formula & space group & system & functional & remark & result & measured \\
\hline
Ta (tantalum) & Im3̄m, #229 & - & BLYP & - & density of states within about 0.2 eV of the Fermi level 1.434 states/eV per atom; mean Fermi velocity 5.698 10⁵ m/s & - \\
TeMoO6 & P4/mmm & at 7.5 GPa & PBEsol+U & doubtful & density of states within about 0.2 eV of the Fermi level 0.078 states/eV per atom & - \\
AlGaSe₃ & Imma, #74 & keeping the GaAlS₃ lattice & optB88-vdW & - & density of states within about 0.2 eV of the Fermi level 0.166 states/eV per atom & - \\
AlInNSb & Cm, #8 & - & PBEsol & doubtful & density of states within about 0.2 eV of the Fermi level 0.230 states/eV per atom & - \\
WMoGe2Si2 & P4mm & - & vdW-DF-cx & - & density of states within about 0.2 eV of the Fermi level 0.159 states/eV per atom & - \\
CdO₂Sn & P4/nmm, #129 & - & rSCAN & - & density of states within about 0.2 eV of the Fermi level 0.170 states/eV per atom & - \\
CdLiPt₆ & P4/mmm, #123 & - & r²SCAN & - & density of states within about 0.2 eV of the Fermi level 0.703 states/eV per atom & - \\
Al₃Cu₂Pt & Fmm2, #42 & - & r²SCAN & - & density of states within about 0.2 eV of the Fermi level 0.322 states/eV per atom & - \\
Zr2Si & I4/mcm & - & LDA & - & density of states within about 0.2 eV of the Fermi level 0.537 states/eV per atom & - \\
AgTa₃W₄ & Pm, #6 & +1% [010] uniaxial strain & PBEsol & - & density of states within about 0.2 eV of the Fermi level 0.706 states/eV per atom & - \\
Cu₂InSb & P4/mmm, #123 & keeping the Ag₂InSb lattice & PBEsol & doubtful & density of states within about 0.2 eV of the Fermi level 0.426 states/eV per atom & - \\
ordered HgS₀.₆Se₀.₄ & R3̄m, #166 & keeping the Pb₅S₃Se₂ lattice & WC & doubtful & density of states within about 0.2 eV of the Fermi level 0.409 states/eV per atom & - \\
Co₂B (dicobalt boride) & I4/mcm, #140 & - & PBE & - & density of states within about 0.2 eV of the Fermi level 1.028 states/eV per atom; spin polarisation near the Fermi level -49.09 %; largest spin moment on one atom 0.980 μB & ordered moment = 0.76 μB (tetragonal I4/mcm, for Co, magnetization) \\
ordered Zr₀.₅Ti₀.₅Si & Pmc2₁, #26 & +2% uniaxial deformation along [001], cell otherwise fixed & PBE & - & density of states within about 0.2 eV of the Fermi level 0.322 states/eV per atom & - \\
FeNi & R3̄m, #166 & +0.5% isotropic strain within the (0001) plane & PBEsol & - & density of states within about 0.2 eV of the Fermi level 0.906 states/eV per atom; mean Fermi velocity 3.427 10⁵ m/s; spin polarisation near the Fermi level -49.86 %; largest spin moment on one atom 2.405 μB; mean in-plane stress, positive in tension 2.100 GPa & unstrained Fe0.5Ni0.5 (alloy, Fm-3m): ordered moment = 2.54 μB (single crystal, for Fe, 300 K, disordered, neutron scattering) \\
BiLi₂N₄Ta & C2/m, #12 & - & LDA & doubtful & density of states within about 0.2 eV of the Fermi level 0.168 states/eV per atom & - \\
WPtS4 & P2/m & - & r²SCAN & - & density of states within about 0.2 eV of the Fermi level 0.425 states/eV per atom & - \\
ordered Sn₀.₁₂₅Si₀.₃₇₅Ge₀.₅ & R3m, #160 & -2.25% equibiaxial strain in (0001), other strain components zero & GFN1-xTB (tight binding) & - & density of states within about 0.2 eV of the Fermi level 0.082 states/eV per atom; energy relative to the unstrained cell 13.75 meV/atom; mean in-plane stress, positive in tension -4.189 GPa & - \\
Ge₂PbSi & R3m, #160 & -3% equibiaxial strain in (112̄0), other strain components zero & PBE & doubtful: the k-mesh, or the interpolation on it, may be too coarse & density of states within about 0.2 eV of the Fermi level 0.134 states/eV per atom & - \\
Mn2FeNi & P4/mmm & -2.25% biaxial strain in the (100) plane & PBE & - & density of states within about 0.2 eV of the Fermi level 0.996 states/eV per atom; mean Fermi velocity 2.282 10⁵ m/s; spin polarisation near the Fermi level 31.44 %; largest spin moment on one atom 2.685 μB & - \\
Ge₂Na₆Zn & C2/m, #12 & keeping the Na₆ZnSn₂ lattice & PBEsol & - & density of states within about 0.2 eV of the Fermi level 0.109 states/eV per atom & - \\
CrHf₃N₄ & C2/m, #12 & keeping the Ti₃CrN₄ lattice & optB86b-vdW & - & density of states within about 0.2 eV of the Fermi level 0.245 states/eV per atom; spin polarisation near the Fermi level -49.73 %; largest spin moment on one atom 0.901 μB & - \\
ScSn3Si4 & Pm-3m & +1.5% biaxial strain in the (001) plane & PBE & - & density of states within about 0.2 eV of the Fermi level 0.616 states/eV per atom; energy relative to the unstrained cell 4.107 meV/atom; mean in-plane stress, positive in tension 2.084 GPa & - \\
MgSiAs₂ (magnesium silicon arsenide) & R3̄m, #166 & +2% isotropic strain within the (0001) plane & rSCAN & - & density of states within about 0.2 eV of the Fermi level 0.437 states/eV per atom; mean Fermi velocity 5.744 10⁵ m/s; energy relative to the unstrained cell 8.025 meV/atom; mean in-plane stress, positive in tension 3.170 GPa & - \\